{"formula": "La2Au4GeSi3", "sg": "P-4m2", "xc": "HSE06", "computed band gap Eg [eV]": 0.00}
{"formula": "rhombohedral Ba₃InRhO₆", "sg": "No. 167", "xc": "HSE06", "computed band gap Eg [eV]": 3.42}
{"formula": "triclinic NaPbCu₂Cl₆", "sg": "No. 1", "xc": "HSE06", "computed band gap Eg [eV]": 0.18}
{"formula": "hexagonal europia", "xc": "r²SCAN", "computed band gap Eg [eV]": 0.17, "observed": "Eu2O3 (Ia-3): optical gap 4.3 eV (give or take 0.3, at an unstated temperature, by optical measurements)"}
{"formula": "monoclinic K₅InBr₆", "sg": "No. 12", "xc": "r²SCAN+rVV10", "computed band gap Eg [eV]": 3.80}
{"formula": "Sr3Pt2Sb3", "sg": "Cmcm", "xc": "r²SCAN+rVV10", "computed band gap Eg [eV]": 0.00}
{"formula": "PdIr3Se8", "sg": "C2/m", "xc": "r²SCAN+rVV10", "computed band gap Eg [eV]": 0.00}
{"formula": "cubic Eu₂OsH₆", "sg": "No. 225", "xc": "HSE06", "computed band gap Eg [eV]": 2.06}
{"formula": "Cs2NiPuO6", "sg": "C2/m", "xc": "HSE06", "computed band gap Eg [eV]": 2.01}
{"formula": "Sc2Se3", "sg": "P21/m", "xc": "HSE06", "computed band gap Eg [eV]": 1.76, "observed": "Sc2Se3 (Fddd): band gap 2.13 eV"}
{"formula": "monoclinic Ca₂Ge₃O₈", "sg": "No. 12", "xc": "GW (G0W0@r²SCAN)", "computed band gap Eg [eV]": 5.89}
{"formula": "tetragonal SrLaMo₂O₈", "sg": "No. 82", "xc": "HSE06", "computed band gap Eg [eV]": 1.52}
{"formula": "BaTl2", "sg": "P63/mmc", "xc": "r²SCAN", "computed band gap Eg [eV]": 0.00}
{"formula": "rhombohedral Bi₂FeAlO₆", "sg": "No. 146", "xc": "HSE06", "computed band gap Eg [eV]": 3.39}
{"formula": "cubic Hf₂Ir", "sg": "No. 227", "xc": "r²SCAN", "computed band gap Eg [eV]": 0.00}
{"formula": "LuHS", "sg": "P-6m2", "xc": "HSE06", "computed band gap Eg [eV]": 2.30}
{"formula": "RaThSb2", "sg": "R-3m", "xc": "HSE06", "computed band gap Eg [eV]": 0.37}
{"formula": "orthorhombic RbAuPaSe₃", "sg": "No. 63", "xc": "r²SCAN+rVV10", "computed band gap Eg [eV]": 0.80}
{"formula": "tetragonal Cs₄AmO₅", "sg": "No. 79", "xc": "HSE06", "computed band gap Eg [eV]": 2.26}
{"formula": "orthorhombic Sc₃InO", "sg": "No. 74", "xc": "r²SCAN", "computed band gap Eg [eV]": 0.00}
{"formula": "monoclinic Cs₂MgPu₂S₆", "sg": "No. 12", "xc": "HSE06", "computed band gap Eg [eV]": 1.79}
{"formula": "rhombohedral ordered Sc₂CuGa₀.₅Al₀.₅", "sg": "No. 166", "xc": "r²SCAN", "computed band gap Eg [eV]": 0.00}
{"formula": "monoclinic La₂CrN₃", "sg": "No. 15", "xc": "HSE06", "computed band gap Eg [eV]": 0.00}
{"formula": "orthorhombic Tl₂CuCoO₄", "sg": "No. 70", "xc": "r²SCAN+U+rVV10", "computed band gap Eg [eV]": 0.73}
{"formula": "Hg2GeF8", "sg": "C2/m", "xc": "HSE06", "computed band gap Eg [eV]": 3.47}
{"formula": "orthorhombic ScMn₁₀Si₂", "sg": "No. 63", "xc": "r²SCAN", "computed band gap Eg [eV]": 0.00}
{"formula": "Ca2Ru2O7", "sg": "Ima2", "xc": "HSE06", "computed band gap Eg [eV]": 1.71}
{"formula": "monoclinic YNi₂PaO₆", "sg": "No. 14", "xc": "HSE06", "computed band gap Eg [eV]": 4.22}
{"formula": "trigonal BaCd₂SbP", "sg": "No. 156", "xc": "HSE06", "computed band gap Eg [eV]": 0.30}
{"formula": "tetragonal Sr₂IrPdN", "sg": "No. 123", "xc": "HSE06", "computed band gap Eg [eV]": 0.00}
{"formula": "rhombohedral K₄Er₃TmTe₈", "sg": "No. 166", "xc": "HSE06", "remark": "4f levels left out", "computed band gap Eg [eV]": 1.95}
{"formula": "CaRhGaGe2", "sg": "I-4m2", "xc": "HSE06", "computed band gap Eg [eV]": 0.00}